crystal	symmetry	functional	theoretical E_g [eV]	measured
BaCuSF	P4/nmm	r²SCAN	1.86	optical gap = 3.2 eV (at about 300 K)
Ga2Al4O8(O2)	Pnnm	HSE	5.66	-
ScAlTe3	Ama2	HSE	1.37	-
CaP	P-62m	HSE	1.00	-
LaZnAl	C2/m	r²SCAN	0.00	-
Ba2OI2	Ibam	HSE	4.14	-
Ba6Ga5N	R-3c	r²SCAN	0.00	-
Ba3PbCl4F4	P4mm	GW (G0W0 from HSE06)	7.11	-
chalcopyrite MgSiAs2	I-42d	HSE	1.78	optical gap = 1.83 eV (at an unstated temperature)
double perovskite Sr2CuTeO6	-	HSE	3.53	-
LiAl5S8	P-42m	HSE	3.33	-
Li2ZrTeO6	R3	HSE	4.99	band gap = 4.08 eV
inverse spinel Zn2SnO4	Imma	DD-r2SCANH with spin-orbit coupling	3.87	-
BaSrSiO4	P21/m	HSE	6.53	-
MgMoN2	P63/mmc	evGW0	1.34	-
La2IrB10	Pbam	HSE	0.00	-
Sr2CaTeO6	P21/c	HSE	5.39	band gap = 3.75 eV (monoclinic double perovskite, ceramic, UV-vis diffuse reflectance)
La12Co6Al	Im-3	r²SCAN	0.00	-
AuSc3O6	P-1	HSE	3.49	-
Sr2Te3	P-1	HSE	1.21	-
chalcopyrite ZnSiAs2	I-42d	HSE06+D3	1.70	band gap = 1.7 eV
MgZrN2	I41/amd	r²SCAN	1.01	-
ordered CdGe0.5Si0.5P2	I-4	DD-r2SCANH with spin-orbit coupling	2.11	-
Ba3HfNb4O15	P4bm	G0W0 with spin-orbit coupling	4.01	-